{"formula": "14H-SiC", "sg": "P3m1", "case": "+3% (0001) biaxial strain, out-of-plane dimension fixed", "xc": "PET-OMat-S (machine-learned potential)", "strain-induced change in total energy [meV per atom]": 31.43, "mean in-plane stress σ_∥ (positive = tensile) [GPa]": 14.90}
{"formula": "LaNiHgSi", "sg": "Cmmm", "xc": "PBE", "a-axis lattice constant [Å]": 4.238, "cell length b [Å]": 17.83, "length of lattice vector c [Å]": 4.414, "mass density [g cm⁻³]": 8.488, "mean nearest-neighbour (NN) spacing [Å]": 2.595, "shortest Si–neighbor distance in the first coordination shell [Å]": 2.232}
{"formula": "LiLu4AlTe8", "sg": "F-43m", "xc": "MACE-MPA-0 (machine-learned potential)", "atomic volume [A^3/atom]": 33}
{"formula": "TiC", "sg": "Fm-3m", "case": "in the HfC lattice", "xc": "AM05", "remark": "without LO-TO splitting", "highest-frequency Γ mode without LO–TO splitting [cm-1]": 335}
{"formula": "BaO2", "sg": "Pnma", "xc": "PBE", "atomic volume [A^3/atom]": 18, "experimental value": "BaO2 (I4/mmm): volume = 16.33 Å³/atom (diffraction)"}
{"formula": "GdSmNi4B4", "sg": "P4/mmm", "xc": "PBE+U", "atomic volume [A^3/atom]": 12}
{"formula": "V2AlC MAX phase", "sg": "P63/mmc", "case": "under uniaxial strain of +1% in the [0001] direction", "xc": "PBEsol", "density of states within about 0.2 eV of the Fermi energy [states/eV per atom]": 0.554, "strain-induced change in total energy [meV per atom]": 1.105, "uniaxial stress σ (positive in tension) [GPa]": 2.866}
{"formula": "In3GaO6", "sg": "R3", "case": "-2% equibiaxial strain in (0001)", "xc": "PBE", "strain perpendicular to the (0001) plane [%]": 1.908}
{"formula": "B3V3N8", "sg": "P-6", "case": "-4.5% uniaxial strain along [1-100]", "xc": "LDA", "remark": "doubtful: the gap is so narrow that the bands may be crossed or inverted", "calculated direct band gap [eV]": 0.576}
{"formula": "SnSiO4", "sg": "F222", "case": "-3% equibiaxial strain in (001)", "xc": "PBE", "remark": "doubtful", "hole effective mass m_h* harmonically averaged over directions [m₀]": 2.672}
{"formula": "LaBiAl2O6", "sg": "I-42m", "xc": "SCAN", "remark": "doubtful", "hole effective mass m_h* harmonically averaged over directions [m₀]": 1.278}
{"formula": "CsRbBiTlCl6", "sg": "F-43m", "xc": "rev-vdW-DF2", "effective mass of electrons [m₀]": 0.29}
{"formula": "TiAlCu2", "sg": "P4mm", "xc": "MACE-MPA-0 (machine-learned potential)", "minimum optical phonon frequency ω_min at the Γ point (imaginary modes negative) [cm-1]": 153.6}
{"formula": "Mg3CdCu4O8", "sg": "Amm2", "xc": "PBE", "mass density [g cm⁻³]": 4.957, "mean nearest-neighbour (NN) spacing [Å]": 1.997, "a-axis lattice constant [Å]": 3.766, "cell length b [Å]": 8.209, "length of lattice vector c [Å]": 12.30, "mean distance d_avg of the 4 nearest atoms from the Cu site [Å]": 1.997}
{"formula": "Cd4Ga2O7", "sg": "P63/mmc", "xc": "SevenNet-l3i5 (machine-learned potential)", "formation enthalpy [eV/atom]": -1.2}
{"formula": "TiCo", "sg": "Pm-3m", "case": "at p = 8 GPa", "xc": "RPBE", "remark": "doubtful", "net magnetic moment μ [Bohr magnetons per atom]": 0.4}
{"formula": "cubic RuO4", "case": "+2.4% equibiaxial strain in (111)", "xc": "rev-vdW-DF2", "atomic volume [A^3/atom]": 16}
{"formula": "Sc3In2N5", "sg": "C2/m", "case": "under uniaxial strain of +0.5% in the [001] direction", "xc": "PBEsol", "calculated band gap E_g [eV]": 1.1}
{"formula": "ScNbC2", "sg": "R-3m", "case": "-1% equibiaxial strain in (11-20)", "xc": "PBEsol", "density of states within about 0.2 eV of the Fermi energy [states/eV per atom]": 0.159, "average Fermi velocity [10⁵ m/s]": 5.285, "strain-induced change in total energy [meV per atom]": 3.911, "mean in-plane stress σ_∥ (positive = tensile) [GPa]": -5.368}
{"formula": "LaGa3", "sg": "Pm-3m", "xc": "r2SCAN", "formation enthalpy [eV/atom]": -0.5}
{"formula": "ZrNbN2", "sg": "P4/mmm", "case": "+0.5% biaxial strain in the (001) plane", "xc": "r2SCAN+rVV10", "density of states within about 0.2 eV of the Fermi energy [states/eV per atom]": 0.435}
{"formula": "Ca2AgInO4", "sg": "P4/mmm", "xc": "PW91", "atomic volume [A^3/atom]": 17}
{"formula": "Mg2Cd4ZnHgTe8", "sg": "Imm2", "case": "+2% (001) biaxial strain, out-of-plane dimension fixed", "xc": "PBE", "strain-induced change in total energy [meV per atom]": 6.380, "mean in-plane stress σ_∥ (positive = tensile) [GPa]": 1.400}
{"formula": "GeSb2Te4", "case": "freestanding sheet, +1% in-plane biaxial strain", "xc": "PBE", "strain-induced change in total energy [meV per atom]": 1.219, "average in-plane stress σ_2D (+ tensile, − compressive) [N/m]": 1.044}
{"formula": "Y4Cr3O12", "sg": "R-3", "xc": "r2SCAN", "net magnetic moment μ [Bohr magnetons per atom]": 0.3}
{"formula": "RhCo2", "sg": "P-3m1", "case": "+2% biaxial strain in the (0001) plane, other dimensions held", "xc": "SevenNet-l3i5 (machine-learned potential)", "strain-induced change in total energy [meV per atom]": 6.694, "mean in-plane stress σ_∥ (positive = tensile) [GPa]": 5.124}
{"formula": "HfC", "sg": "P63mc", "xc": "PBE", "a-axis lattice constant [Å]": 3.666, "length of lattice vector c [Å]": 10.81, "mass density [g cm⁻³]": 10.06, "mean nearest-neighbour (NN) spacing [Å]": 2.159, "shortest interatomic distance involving Hf [Å]": 2.137, "experimental value": "HfC (NaCl type, Fm-3m): density = 12.67 g/cm³ (X-ray density)"}
{"formula": "MgPd", "sg": "Pm-3m", "case": "on the lattice of MgAg", "xc": "r2SCAN+rVV10", "remark": "doubtful", "average Fermi velocity [10⁵ m/s]": 6.599}
{"formula": "ZrAs", "sg": "Fm-3m", "xc": "SCAN", "formation enthalpy [eV/atom]": -1.2}
{"formula": "HfPtS4", "sg": "P2/m", "xc": "PBEsol", "remark": "doubtful: it includes the strain energy of another functional's geometry", "formation enthalpy [eV/atom]": -0.9}
{"formula": "RuCo3", "sg": "R-3m", "case": "-2% equibiaxial strain in (0001)", "xc": "optB88-vdW", "net magnetic moment μ [Bohr magnetons per atom]": 1.0}
{"formula": "MnSe", "sg": "P63/mmc", "case": "in the NiSe lattice", "xc": "PBEsol", "density of states within about 0.2 eV of the Fermi energy [states/eV per atom]": 1.121, "average Fermi velocity [10⁵ m/s]": 2.461, "spin polarization ratio near the Fermi energy [%]": -41.07, "highest spin magnetic moment among all atomic sites [μB]": 2.606}